Computed values

β-Ga2Se3 in Cc by revPBE => formation enthalpy -0.6 eV/atom [expt.: Ga2Se3 (phase not stated): formation enthalpy = -406 kJ/mol (298 K, emf cell)]
Cu$_{3}$N in Pm$\bar{3}$m by HSE06+D3 (remark: without LO-TO splitting) => ω$_{max}$(Γ) 709 cm-1 [expt.: Cu3N (cubic anti-ReO3, Pm-3m): highest zone-centre phonon = 629.1 cm⁻¹ (film, FTIR reflectivity and transmissivity)]
CsSCN in Pnma by DFT (r2SCAN) => elastic tensor component C$_{33}$ 27.5 GPa, elastic tensor component C$_{44}$ 2.5 GPa, elastic tensor component C$_{66}$ 3.3 GPa
clinopyroxene FeCaSi$_{2}$O$_{6}$ by DFT (PBE) => volume per atom 11 Å^3/atom [expt.: volume = 11.27 Å³/atom (diffraction)]
Al$_{4}$CaO$_{7}$ in C2/c by optB88-vdW => formation enthalpy -3.4 eV/atom [expt.: formation enthalpy = -4025.8 kJ/mol (298 K)]
Heusler-type Mn$_{3}$Si by r2SCAN+D4 => cell parameter a 5.628 Å [expt.: a = 5.715 Å (diffraction)]
rutile NiF$_{2}$ in P4$_{2}$/mnm by DFT (PBEsol) => cell parameter a 4.637 Å, lattice parameter c 3.043 Å [expt.: a = 4.65, c = 3.084 Å (diffraction)]
CsIO$_{3}$ in R3m by rev-vdW-DF2 => cell parameter a 6.555 Å, lattice parameter c 8.078 Å [expt.: a = 6.605, c = 8.087 Å (296 K, diffraction)]
RbScSe$_{2}$O$_{6}$ in P6$_{3}$mc by LAK => cell parameter a 5.641 Å, lattice parameter c 12.141 Å [expt.: a = 5.593, c = 12.233 Å (298 K, diffraction)]
L21 SnHfRu$_{2}$ by r2SCANh => cell parameter a 6.387 Å
rhombohedral perovskite CsGeBr$_{3}$ by LAK => volume per atom 38 Å^3/atom
YAB (YAl3(BO3)4) in R32 by BEEF-vdW, Reuss's bound, as under hydrostatic pressure => bulk modulus 176 GPa